| crystal | space group | theory | result | observed |
|---|---|---|---|---|
| pyrite-type manganese ditelluride | - | optB86b-vdW | a-axis lattice constant 6.533 Å | a = 6.952 Å (pyrite type) |
| Ga2Na2GeS6 | Fdd2, No. 43 | r2SCAN-L | a-axis lattice constant 12.604 Å; cell parameter along the b axis 22.616 Å; length of lattice vector c 7.270 Å | a = 12.405, b = 22.73, c = 7.274 Å (single crystal, 293 K, single-crystal X-ray diffraction, on the paper's own axes) |
| CdEuGeSe4 | Ama2, No. 40 | r2SCAN+D3 | a-axis lattice constant 10.653 Å; cell parameter along the b axis 10.522 Å; length of lattice vector c 6.691 Å | a = 10.752, b = 10.627, c = 6.674 Å (293 K, X-ray diffraction, on the paper's own axes) |
| LuAu2 | I4/mmm | r2SCAN+D3 | a-axis lattice constant 3.626 Å; length of lattice vector c 8.870 Å | a = 3.623, c = 8.875 Å (MoSi2 type) |